Simulation summary

SrSnO3 in Imma, +1.5% biaxial strain in the (001) plane, other dimensions held
functional: PBE
computed band gap: 1.42 eV
expt.: SrSnO3 (Pnma): optical gap 3.88 eV (298 K, direct allowed, undoped sample, UV-visible absorption)

LiCoPO4 in No. 148
functional: HSE06
computed band gap: 4.57 eV
expt.: LiCoPO4 (Pnma): optical gap 4.6 eV (powder, main absorption edge in diffuse reflectance)

hcp Mg in No. 194
functional: vdW-DF2
elastic constant C13: 21.38 GPa
elastic constant C33: 62.94 GPa
elastic constant C44: 19.86 GPa
Drude plasma energy (mean over directions): 8.069 eV
Drude plasma energy (in the basal plane): 7.745 eV
Drude plasma energy (along c): 8.682 eV
expt.: C13 20.8 GPa (single crystal), C33 61 GPa (hexagonal, single crystal, 298 K, adiabatic), C44 16.3 GPa (hexagonal, single crystal, 298 K, adiabatic)

ZnCl2 in No. 33, -2.4% uniaxial strain parallel to [010]
functional: PBEsol
volume: 25.0 Å³/atom
expt.: unstrained ZnCl2 (P21/c): volume 25.10 Å³/atom (diffraction)

ZnTe in F-43m, -0.8% uniaxial strain along [001]
functional: PBE
density: 5.443 g/cm³
mean distance to the nearest neighbour: 2.674 Å
shortest distance from Te to its first shell of neighbours: 2.674 Å
longest distance from Te to its first shell of neighbours: 2.674 Å
mean transverse strain: 0.286 %
expt.: unstrained ZnTe (zincblende, F-43m): density 5.6 g/cm³ (300 K)

WMoS4 in P-6m2
functional: GW (G0W0@LDA)
computed band gap: 1.26 eV
expt.: WMoS4 (alloy, P63/mmc): band gap 1.4 eV (photoluminescence at ambient conditions)

rutile MgF2
functional: HSEsol
computed smallest direct gap: 9.258 eV
expt.: band gap 12.0 eV

inverse perovskite Ca3PbO
functional: MACE-MPA-0 (machine-learned potential)
shear modulus (Hill average): 40.09 GPa
Young's modulus (Hill average): 96.24 GPa
elastic constant C11: 94.77 GPa
elastic constant C12: 32.85 GPa
elastic constant C44: 47.67 GPa
Poisson's ratio (Hill average): 0.200

In2GaN3 in No. 156
functional: PBE
volume: 14.7 Å³/atom

TaNb4N5 in No. 187
functional: PET-OMat-S (machine-learned potential)
formation energy: -1.16 eV/atom

Cd3SiO5 in No. 129, +0.5% (001) biaxial strain
functional: PBEsol
lattice constant a: 6.851 Å
lattice constant c: 4.988 Å
density: 6.318 g/cm³
mean distance to the nearest neighbour: 1.902 Å
shortest distance from Cd to its first shell of neighbours: 2.142 Å
longest distance from Cd to its first shell of neighbours: 2.477 Å
expt.: unstrained Cd3SiO5 (P4/nmm): a = 6.835, c = 4.954 Å

Ba3CaF8 in No. 221
functional: PET-MAD-S 1.6+D3(BJ) (machine-learned potential)
volume: 17.9 Å³/atom

Sn3Si in No. 115, +0.8% uniaxial strain parallel to [110]
functional: AM05
computed band gap: 0.00 eV

zinc-blende SiGe in No. 216
functional: HSEsol
computed band gap: 1.07 eV
expt.: Si0.5Ge0.5 (alloy, amorphous): optical gap 1.45 eV (film, hydrogenated a-Si,Ge:H, about 50 at.% Ge, glow discharge, Tauc plot)

Y2TaSbO8 in No. 8
functional: MACE-MPA-0 (machine-learned potential)
shear modulus (Hill average): 70.59 GPa
Young's modulus (Hill average): 174.9 GPa
Poisson's ratio (Hill average): 0.239
longitudinal speed of sound in a polycrystal: 5.747 km/s
transverse speed of sound in a polycrystal: 3.366 km/s
elastic Debye temperature: 466.5 K

Zn4SSe3 in No. 160
functional: MACE-MPA-0+D3(BJ) (machine-learned potential)
lowest optical phonon at the zone centre (negative if imaginary): 42.12 cm⁻¹